First-principles data

r2SCAN meta-GGA run on Ga₂O₃ [C2/c] finished: net moment = 0.0 μB per atom
r2SCAN+rVV10 run on Rb₄S₃Te₃(100) surface [P1] finished: surface energy = 0.3 J/m²
r2SCAN, of the electrons alone, at long wavelengths run on Ag₂LiS₃SbSe [Pmn2₁] finished: refractive index = 2.561, birefringence = 0.196
PBEsol, with the gap widened to HSE06's run on Ag2HgSiSe3S [Cm] finished: electronic permittivity with the gap widened to HSE06's = 7.9, static permittivity with the gap widened to HSE06's = 13.6
r2SCAN meta-GGA run on Zr5NbN6 [P-3m1], no spin finished: density = 7.41 g/cm³, cohesive energy = 7.09 eV/atom, states at Fermi level = 0.343 per eV per atom
HSE06 hybrid DFT run on half-Heusler LuNiSb [F-43m] finished: calculated least direct gap = 1.48 eV
HSE06 hybrid DFT run on α-B [R-3m] finished: calculated band gap = 2.0 eV [lab value: B (phase not stated): band gap 1.55 eV (298 K)]
HSE06 hybrid DFT run on B₉CaCrNa₂P₁₅Re₂ [Cm] finished: energy of formation = -0.4 eV per atom
r2SCAN+U run on VMoO5F [P-1] finished: shear modulus = 37 GPa, Young's modulus = 82 GPa
r2SCAN meta-GGA run on Rh₂Te(111) surface [I4/mmm] finished: work function = 4.6 eV
Boltzmann equation in r2SCAN run on hexagonal GaInO₃, temperature: 300 finished: mean lattice thermal conductivity at 300 K by the Boltzmann equation in r2SCAN = 23.75 W/(m K), lattice thermal conductivity in r2SCAN at 300 K in the worst direction = 22.1 W/(m K), ratio of the best direction's lattice thermal conductivity to the worst's at 300 K by the Boltzmann equation in r2SCAN = 1.11, mean width of the phonons, as a share of their frequency, at 300 K by the Boltzmann equation in r2SCAN = 1.57 %, share of the lattice thermal conductivity that is tunnelling between modes at 300 K by the Boltzmann equation in r2SCAN = 1.23 %
r2SCAN+rVV10 run on AuPS₄Zn(110) surface [I4̄] finished: surface energy = 0.6 J/m²
HSE06 hybrid DFT run on KLiNaP₇ [P2₁2₁2₁] finished: calculated least direct gap = 2.98 eV
r2SCAN meta-GGA run on Cs₄Pb₃Sn [P4̄3n], temperature: 300 finished: lattice thermal conductivity along c at 300 K by the Boltzmann equation in r2SCAN = 0.19 W/(m K)
r2SCAN meta-GGA run on C₂HfTa [Fd3̄m] finished: shear modulus = 221 GPa, Young's modulus = 530 GPa [lab value: C2HfTa (alloy, Fm-3m): Young's modulus 559.3 GPa]
PBE0 run on F₅LuZn [C2/c] finished: calculated band gap = 8.2 eV
r2SCAN+U run on LaTiSbO6 [P312] finished: density = 5.47 g/cm³, energy above competing phases = 6 meV/atom
r2SCAN+rVV10 run on Si6O9N2 [R-3c], (01-18) surface finished: ionization potential = 6.0 eV
HSE06 hybrid DFT run on MnO₄Pt [P2/m] finished: calculated band gap = 1.1 eV
the Boltzmann equation for a metal (on r2SCAN's electron-phonon coupling, with PBEsol's spin-orbit correction) run on AcInZn [P6₃mc], spin-orbit: if heavy finished: phonon-limited resistivity at 300 K in r2SCAN, with any correction for spin-orbit coupling = 53.29 μΩ cm, phonon-limited resistivity at 300 K along the best direction in r2SCAN, with any correction for spin-orbit coupling = 39.47 μΩ cm, ratio of the highest to the lowest resistivity by direction in r2SCAN, with any correction for spin-orbit coupling = 4.51, mean free path of electrons at 300 K in r2SCAN, with any correction for spin-orbit coupling = 30.4 nm, Drude lifetime of the electrons at 300 K = 34.7 fs, resistivity at 300 K of a square wire 8 nm wide in r2SCAN, with any correction for spin-orbit coupling = 112.3 μΩ cm
r2SCAN meta-GGA run on Be₂Ni₂Si [P3m1] finished: energy of formation = -0.4 eV per atom
r2SCAN meta-GGA run on Al₇B₈BeFO₂₇Sr₄ [R3] finished: electronic permittivity = 2.36, lowest optical vibration at Γ = 18 cm⁻¹, highest vibration at Γ, with the longitudinal shift = 1416 cm⁻¹
r2SCAN meta-GGA run on NaZn9Ga2 [I41/amd], (110) surface finished: surface energy = 0.7 J/m²
Slack's formula on r2SCAN's elastic constants run on AgAs₅Ga₂Si₂ [C2] finished: lattice thermal conductivity at 300 K by Slack's formula = 6.8 W/(m K)